Simulation summary

At the DFT-r2SCAN level, the zinc manganese sulfide ZnMn4S8 (space group R-3m) shows a mean atomic volume of 18.7 A^3/atom.
At the DFT-r2SCAN level, the magnesium nickel phosphide MgNi5P3 (space group Cmcm) shows a mean atomic volume of 12.7 A^3/atom.
According to r2SCAN+U, the cesium neptunium oxide Cs5NpO5 (space group C2/m) has a mean atomic volume of 31.2 A^3/atom.
At the r2SCAN+rVV10 level, C10H8Br2N2Pb (space group C2/c) shows a mean atomic volume of 13.2 A^3/atom. Experiment gives it a volume of 13.90 Å³/atom (293 K, diffraction).
At the DFT-r2SCAN level, garnet-type Na3Ga3Te2O12 shows a mean atomic volume of 11.8 A^3/atom.
According to DFT-r2SCAN, La6FeSn2 intermetallic (space group Fm-3m) has a mean atomic volume of 30.9 A^3/atom.
According to DFT-r2SCAN, CaEu2Ag3Pb3 intermetallic (space group P-6m2) has a mean atomic volume of 26.7 A^3/atom.
According to DFT-r2SCAN, Ce2VCdAs2O2 (space group P-4m2) has a mean atomic volume of 19.1 A^3/atom.
At the DFT-r2SCAN level, Ti4C2SbAs (space group P-6m2) shows a mean atomic volume of 14.1 A^3/atom.
At the DFT-r2SCAN level, La3Pt2Sn4 intermetallic (space group C2/m) shows a mean atomic volume of 26.5 A^3/atom.
At the DFT-r2SCAN level, Sr2IrPdAl4 intermetallic (space group Amm2) shows a mean atomic volume of 22.4 A^3/atom.
According to DFT-r2SCAN, CaLa7 intermetallic (space group Fm-3m) has a mean atomic volume of 37.5 A^3/atom.
At the r2SCAN+rVV10 level, Rb2SnBr4 (space group Cmmm) shows a mean atomic volume of 43.3 A^3/atom.
According to DFT-r2SCAN, Sr2Mg5Ag5 intermetallic (space group Pmmm) has a mean atomic volume of 23.5 A^3/atom.
According to DFT-r2SCAN, La6GaSi2 (space group Immm) has a mean atomic volume of 30.3 A^3/atom.
According to DFT-r2SCAN, Y4Ir3Au intermetallic (space group P4/mmm) has a mean atomic volume of 20.7 A^3/atom.
At the r2SCAN+rVV10 level, the potassium lanthanum neptunium sulfide K2LaNpS4 (space group P2/m) shows a mean atomic volume of 27.9 A^3/atom.
At the DFT-r2SCAN level, the promethium samarium nitride Pm4SmN5 (space group I4) shows a mean atomic volume of 16.5 A^3/atom.
According to DFT-r2SCAN, Ta4FeZn intermetallic (space group P4/mcc) has a mean atomic volume of 16.2 A^3/atom.
At the DFT-r2SCAN level, Pb3Ga10GeO20 (space group C2/m) shows a mean atomic volume of 13.0 A^3/atom. Measurements on it find a volume of 12.95 Å³/atom (diffraction).
At the DFT-r2SCAN level, PdPO4·H2O (space group C2/c) shows a mean atomic volume of 10.1 A^3/atom.
At the r2SCAN+rVV10 level, LaSbTe (space group Pnma) shows a mean atomic volume of 31.4 A^3/atom.
According to DFT-r2SCAN, the thallium molybdenum selenide TlMo3Se3 (space group P63/m) has a mean atomic volume of 23.2 A^3/atom.
At the r2SCAN+rVV10 level, CsNpSe2F (space group P21/m) shows a mean atomic volume of 31.6 A^3/atom.